DFT results

In experiments on undoped SnSe2 (1T layered hexagonal (trigonal), P-3m1), the band gap is 1.0 eV (optical absorption). At the HSE06 level, the Pd_Sn defect in 1T-SnSe2 (P-3m1) (1-in-9 replacement) shows a theoretical largest energy gap near the Fermi level of 1.391 eV and a theoretical energy gap between occupied and unoccupied states of 1.391 eV. According to PBEsol, a (110)-oriented slab of Sr4Mg3Ag (thickness t ≈ 11 Å (ordered-cell indices), Eu substitution at the outermost Sr sites) has a theoretical band gap of 0.00 eV. At the r2SCAN+D3(BJ) level, a sheet of InSiS3 (P-31m) (3 layers) shows a theoretical band gap of 1.93 eV. At the EV93 level, the Cr_Mo defect in VMo2S4 (P-1) (1-in-8 replacement) (remark: doubtful: the cells may differ in a second way, such as a distortion that only some of them made, so their differences needn't come from the stated change) shows a density of electronic states g(E) within roughly 0.4 eV on either side of the Fermi level of 0.438 states/eV per atom and a largest atomic spin magnetic moment of 1.805 μB. According to PBEsol, FeIr2 (C2/m) (remark: not the ground state) has a density of electronic states g(E) within roughly 0.2 eV on either side of the Fermi level of 1.136 states/eV per atom, a spin polarisation in the vicinity of the Fermi level of 13.20 % and a largest atomic spin magnetic moment of 2.019 μB. At the MACE-MPA-0 (machine-learned potential) level, Si3C(001) surface (Cmcm) (8.3 Å slab) shows a surface energy σ of 1.32 J/m2. According to PET-OMAD-S (machine-learned potential), Ni4Au2Si7 (C2/m) has an average volume per atom of 13.7 Å3/atom. According to r2SCAN+D3(BJ), Sr substituting for K in RbKHgTe (F-43m) (1 in 8) (remark: doubtful) has an energy of substitution of 0.19 eV. At the PET-MAD-S 1.6 (machine-learned potential) level, a neutral Ag-on-Cu antisite in LaAgCuGe2 (I-4m2) (25-atom cell, from the pure elements) shows an energy of formation of 0.07 eV. According to optB88-vdW, a neutral In vacancy (site 1 of 3) in Au4In3Sn2Sb (P3m1) (30-atom cell, from the pure elements) (remark: doubtful: it includes the strain energy of another functional's geometry) has an energy of formation of 0.59 eV. At the r2SCAN level, Pt4Pd4Bi(110) surface (I4/mmm) (12.0 Å slab) shows an average nearest-neighbor distance ⟨dNN⟩ of 2.750 Å, a geometric slab thickness excluding atomic radii of 10.20 Å and a minimum interatomic distance of 2.680 Å. At the HSE06 level, the neutral V_Ni defect (10-fold site) in Ni5GeAs (P4/mmm) (28-atom simulation cell, with respect to the elemental phases) (remark: doubtful: it includes the strain energy of another functional's geometry) shows an energy of formation of 0.88 eV. According to r2SCAN, the (11-20) surface of Au3Cu (R-3m) (5.7 Å film) has a work function Φ of 4.81 eV. According to PBEsol+DMFT, FeNi2B2 (C2/m) has a largest long-lived d-shell local moment in the paramagnetic state of 1.346 μB, a highest instantaneous on-site magnetic moment of the d electrons of 2.046 μB and a mass enhancement factor of 2.976. At the LAK level, the neutral V_Ni defect in CoPtNiSi6 (P3m1) (36-atom simulation cell, with respect to the elemental phases) (remark: doubtful: it includes the strain energy of another functional's geometry) shows an energy of formation of 2.79 eV. According to HSE06, Hf2Nb3C2N3(100) surface (C2/m) (13.8 Å slab) has a theoretical band gap of 0.00 eV.